Si6O7Cl10 (P21/m): theory against experiment

Volume. Calculations give 20.98 Å³/atom with r2SCAN+rVV10. In the lab it is 22.41 Å³/atom (203 K, diffraction).